MACE-MPA-0 (machine-learned potential) run on NpCuPO in No. 129 finished: cell volume per atom = 14.8 Å3/atom; vs experiment: volume = 14.57 Å³/atom (100 K, diffraction)
mBJ run on ScAgSe2 in P-3m1, +0.75% biaxial strain in the (10-10) plane (remark: doubtful) finished: effective mass of electrons = 0.67 m0
rev-vdW-DF2 run on CH2N4 in No. 1 finished: calculated smallest direct gap = 5.113 eV
HISS run on intermetallic TiMoCo4Ag2 in No. 115 finished: density of states within about 0.2 eV of the Fermi energy = 0.390 states/eV per atom
r²SCAN run on intermetallic MgLa2Zn3 in No. 123, +1.5% [110]/[001] shear strain finished: density of states within about 0.2 eV of the Fermi energy = 0.769 states/eV per atom, energy difference ΔE with respect to the unstrained lattice = 0.484 meV per atom, shear stress = 0.440 GPa
HSE run on NaCaIrH6 (sodium calcium iridium hydride) in No. 129, (001)-plane biaxial strain: +0.8% finished: effective mass of electrons = 0.53 m0
GGA-PBEsol run on SrCu2NiF8 (strontium copper nickel fluoride) in No. 10 (remark: not the ground state) finished: ρ = 4.639 g/cm³, nearest-neighbor distance averaged over all atoms = 2.021 angstrom, length of lattice vector a = 4.760 angstrom, b = 6.668 angstrom, cell parameter along the c axis = 4.802 angstrom, conventional unit cell angle β = 92.70 degrees
r²SCAN+D3(BJ)-ATM run on C2H2BClF3N in No. 2, pressurized to 0.5 GPa finished: cell volume per atom = 11.8 Å3/atom; vs experiment: C2H2BClF3N (P-1) at ambient pressure: volume = 12.98 Å³/atom (173 K, diffraction)
PET-OMat-S (machine-learned potential) run on MoIr3Si5 (molybdenum iridium silicide) in No. 156 finished: elastic stiffness c44 = 50.64 GPa, Poisson's ratio (Voigt–Reuss–Hill average) = 0.372, isotropic aggregate VP = 5.323 km s⁻¹, polycrystalline shear wave velocity = 2.404 km s⁻¹, θD from the mean sound velocity = 320.3 K
HSE run on Cd3MgZn2Se5Te in No. 8, +1.5% [100]/[010] shear strain finished: nearest-neighbor distance averaged over all atoms = 2.549 angstrom, minimum distance from Cd to its nearest neighbors = 2.638 angstrom, distance from Cd to its farthest first-shell neighbor = 2.819 angstrom
r²SCAN run on InGaPAs in No. 25 finished: calculated smallest direct gap = 0.733 eV
DD-RSH-CAM run on C2H12F6N2Si in C2/c finished: calculated bandgap = 13.73 eV
rev-vdW-DF2 run on V3Se4Te2 in No. 156, ferromagnetic configuration finished: length of lattice vector a = 3.389 angstrom, cell parameter along the c axis = 20.14 angstrom, ρ = 6.003 g/cm³, nearest-neighbor distance averaged over all atoms = 2.566 angstrom
optB88-vdW run on carbon tet (CCl4) in No. 36 finished: effective mass of electrons = 1.60 m0
PBEsol+SOC run on YRhC (yttrium rhodium carbide) in No. 131, at the lattice parameters of YCoC finished: calculated bandgap = 0.00 eV
evGW@r²SCAN run on K4CuAgSbBi in No. 8, uniaxial [001] strain of +1.5% finished: calculated smallest direct gap = 2.188 eV